Computed values

DFT-PBEsol predicts that MgNiO₂ in R3̄m (-1.2% isotropic strain within the (0001) plane) has a largest atomic spin magnetic moment of 1.512 μB, a strain-induced change in total energy of 2.942 meV atom⁻¹ and an average in-plane normal stress (+ tensile, − compressive) of -4.406 GPa.
DFT-PBE predicts that a free-standing 2D crystal of GdLuBr₆ has a largest atomic spin magnetic moment of 6.766 μB.
r2SCAN+rVV10 gives a sheet of Mn2AsPS6 a largest atomic spin magnetic moment of 2.103 μB.
PBE+U predicts that FeNiGeO₄ in Pnma has a largest atomic spin magnetic moment of 3.750 μB.
LAK predicts that NiCu in Pmmn has a largest atomic spin magnetic moment of 0.640 μB.
DFT-PBE gives Y6Ni2Cd in Immm a largest atomic spin magnetic moment of 0.000 μB.
DFT-r2SCAN gives NaFeRhF₆ in P4₂nm a largest atomic spin magnetic moment of 3.740 μB.
vdW-DF gives La₂CoTiO₆ in P4/mmm (remark: doubtful) a largest atomic spin magnetic moment of 0.678 μB. Experimentally, La2CoTiO6 (P21/c) has an ordered moment of 2.88 μB (for Co, 1.5 K, neutron powder diffraction).
PBE+U predicts that Gd3Rh3Zn8 in Immm has a largest atomic spin magnetic moment of 6.970 μB.
PBE+U predicts that Gd14Pb3P12 in R3 has a largest atomic spin magnetic moment of 7.080 μB.
PBE+U gives Li2La2V3O10 in I4/mmm a largest atomic spin magnetic moment of 1.010 μB.
rev-vdW-DF2 gives MoVSe₄ in P6̄m2 (-0.75% isotropic strain within the (0001) plane) a largest atomic spin magnetic moment of 0.745 μB, a strain-induced change in total energy of 1.472 meV atom⁻¹ and an average in-plane normal stress (+ tensile, − compressive) of -1.532 GPa.